DFT results

At the PBE+D3(BJ) level, ε-InSe (remark: without LO-TO splitting) shows a highest zone-center phonon of 223 cm⁻¹. Measurements on it find a highest zone-centre phonon of 226 cm⁻¹ (Raman scattering).